Simulation summary

| Crystal | Symmetry | Functional | Volume [Å³ per atom] | measured |
|---|---|---|---|---|
| triclinic Mg4Co8Si16O39(CN)F9 | P1, no. 1 | r²SCAN+U+rVV10 | 13.8 | - |
| rhombohedral NbMoSn2 | R-3m, no. 166 | r²SCAN | 19.7 | - |
| monoclinic RhAs4 | P2_1/m, no. 11 | r²SCAN+rVV10 | 19.4 | - |
| monoclinic NiScO2 | C2/m, no. 12 | r²SCAN | 12.6 | - |
| monoclinic Pt3GeSe5 | Cm, no. 8 | r²SCAN+rVV10 | 20.5 | - |
| monoclinic MgSiO3 | C2/m, no. 12 | r²SCAN | 10.0 | MgSiO3 (Pbca): volume 10.41 Å³/atom (diffraction) |
| MnHfO3 | R-3 | r²SCANh | 12.1 | - |
| NaSbBrF3 | R-3 | r²SCAN | 21.1 | - |
| orthorhombic Zn2SnTe4 | Pmn2_1, no. 31 | r²SCAN+rVV10 | 31.8 | - |
| orthorhombic KNaMn4As2Te2 | Amm2, no. 38 | r²SCAN+rVV10 | 25.2 | - |
| monoclinic FeCo8Ir3B4 | Pm, no. 6 | r²SCAN | 10.1 | - |
| Sr2MoOS3 | P21 | r²SCAN | 21.4 | - |
| tetragonal CaFe2ScN3 | P4_2/mmc, no. 131 | r²SCAN | 13.3 | - |
| monoclinic CsLiMgH4 | P2_1, no. 4 | r²SCAN | 15.6 | - |
| Sc3N | R-3m | r²SCAN | 18.1 | - |
| monoclinic SrGdMnCrO6 | P2_1, no. 4 | r²SCAN+U | 11.1 | - |
| monoclinic Cu2HfO5 | P2_1/m, no. 11 | r²SCAN | 11.0 | - |
| hexagonal SnRu2Se4 | P6_3/mmc, no. 194 | r²SCAN+rVV10 | 20.6 | - |
| monoclinic In3C2 | P2/m, no. 10 | r²SCAN | 19.9 | - |
| tetragonal CoNi4Rh6Be4Al | P4/mmm, no. 123 | r²SCAN | 11.2 | - |
| triclinic Ru2Pd3Sb5 | P-1, no. 2 | r²SCAN+rVV10 | 19.4 | - |
| monoclinic Y2FeS5 | P2_1/c, no. 14 | r²SCAN+rVV10 | 21.1 | - |
| CoGaNbS4 | Pc | r²SCAN+rVV10 | 19.1 | - |
| tetragonal Sc2Sn | P4/nmm, no. 129 | r²SCAN | 23.8 | - |